- trigonal SrGeTeO₆ (P312): HSE06 computed lowest direct bandgap 5.32 eV
- hexagonal WO₃ (P6mm): HSE06 computed lowest direct bandgap 4.19 eV [lab value: WO3 (P21/c): smallest direct gap 3.5 eV (direct optical gap, photoelectrochemical)]
- PbGa2S4 (I4): HSE06 computed lowest direct bandgap 3.32 eV [lab value: PbGa2S4 (Fddd): smallest direct gap 2.91 eV (300 K, optical absorption)]
- tetragonal BeCu₂SiSe₄ (I-42m): HSE06 computed lowest direct bandgap 1.75 eV
- orthorhombic Zr₂N₂IBr (Pmm2): HSE06 computed lowest direct bandgap 2.32 eV
- monoclinic TlRbTeO₃ (P2₁/c): r2SCAN+rVV10 computed lowest direct bandgap 2.73 eV
- cubic VNiCs₂I₆ (Fm-3m): HSE06 computed lowest direct bandgap 1.65 eV
- orthorhombic Pd₃Rb₂S₄ (Fmmm): HSE06 computed lowest direct bandgap 2.28 eV